Computed values

* InSbSe3 in Cmc21: HSE06 computed minimum direct band gap 1.41 eV, computed energy gap including spin-orbit interaction 0.58 eV, computed SOC-corrected minimum direct gap 1.33 eV; vs experiment: InSbSe3 (Pnma): band gap = 0.92 eV (optical measurement); InSbSe3 (α, orthorhombic): band gap = 1.1 eV
* LiBaScF6 in P-31c: r2SCAN effective mass of electrons in the (001) plane 37 m0